DFT results

We ran HISS on the magnesium manganese selenide Mg₂₅Mn₂Se₂₇ (space group No. 119) (dopant pair: middle) and found that its computed widest gap near the Fermi level is 3.820 eV, its computed gap between filled and empty levels is 3.820 eV, its net spin moment of the cell is 10 μB and its largest spin moment on one atom is 4.598 μB.

When a neutral Al vacancy in Ga₂Al₂AsSb₃ (space group No. 25) (32-atom host supercell) is calculated with DFT-HSE06, the computed widest gap near the Fermi level is 0.288 eV and the computed gap between filled and empty levels is 0.000 eV.

When BeLa3CrS7 (space group P63) is calculated with PBEsol+SOC (remark: not the ground state), the computed widest gap near the Fermi level is 0.667 eV and the computed gap between filled and empty levels is 0.667 eV.

We ran DFT-r2SCAN on a Cl-on-Se substitution in Mg₂SeTe (space group No. 160) (site fraction 1/16) and found that its computed widest gap near the Fermi level is 2.272 eV and its computed gap between filled and empty levels is 0.000 eV.

We ran DFT-HSE06 on a neutral O vacancy (site 6 of 6) in gadolinium vanadium oxide Gd₅V₂O₁₂ (space group No. 5) (38-atom host supercell) (remark: doubtful) and found that its computed widest gap near the Fermi level is 2.134 eV.

Experiment gives undoped CdZnSe2 (alloy, F-43m) a band gap of 2.1 eV (experimental value quoted from Adachi's 2009 compilation). We ran DFT-HSE06 on a neutral Cd-on-Zn antisite in cadmium zinc selenide CdZnSe₂ (space group No. 122) (32-atom host supercell) and found that its computed widest gap near the Fermi level is 1.812 eV and its computed gap between filled and empty levels is 1.812 eV.

We ran DFT-HSE06 on a neutral Rb vacancy (next to 1 Au and 5 Br) in rubidium gold bromide Rb₄AuBr₃ (space group No. 65) (32-atom host supercell) and found that its computed widest gap near the Fermi level is 3.524 eV, its computed gap between filled and empty levels is 0.082 eV, its net spin moment of the cell is 1 μB and its largest spin moment on one atom is 0.376 μB.

When undoped CuCNS (beta, hexagonal (rhombohedral), R3m) is measured, the band gap is 3.6 eV (powder, UV-visible absorption). When a Ti-on-Cu substitution in rhombohedral β-CuCNS (site fraction 1/16) is calculated with DD-RSH-CAM (remark: doubtful), the computed widest gap near the Fermi level is 2.123 eV.